Formula, Symmetry, System, Functional, Remark, Calculated electronic band gap [eV], measured
Heusler Pd2MnSb, "Fm-3m, cubic", -, TPSS, -, 0.0, -
YCl3, -, "2D form, biaxial strain ε_∥ = +1.5%", LDA (VWN), -, 5.0, -
orthorhombic TiBaO3, -, -, r²SCAN, -, 2.9, TiBaO3 (P4mm): band gap 3.3 eV (n-type)
HfSnSiO6, "P2, monoclinic", 3 GPa, HSE06@PBE, -, 5.3, -
Hg3Zn3SSe5, P3m1, -, RPBE, doubtful: so small a gap may close between the k-points, 0.1, -
MoCrC, "P3m1, trigonal", in the HfMoC lattice, GGA-PBE, -, 0.0, -
Cd3Cu3P4, P-42m, at 6 GPa, DFT-LDA, -, 0.0, -
AlSc3N4, "Pm, monoclinic", "(010) biaxial strain, ε_∥ = -3%, ε_⊥ = 0", HSE, -, 1.9, -
GdBa, "Pm-3m, cubic", -, GGA-PBEsol, -, 0.0, -
h-BN, -, -, DFT-LDA, -, 3.4, "band gap 5.97 eV (h-BN, approximate)"
Ta2O5, "Cmmm, orthorhombic", uniaxially strained by +2% along [010], GW (G0W0 from PBE), -, 3.4, "unstrained Ta2O5 (Amm2): band gap 4.0 eV (powder, diffuse reflectance)"
Nb2CN, "P4/mmm, tetragonal", -, GGA-PBE, -, 0.0, -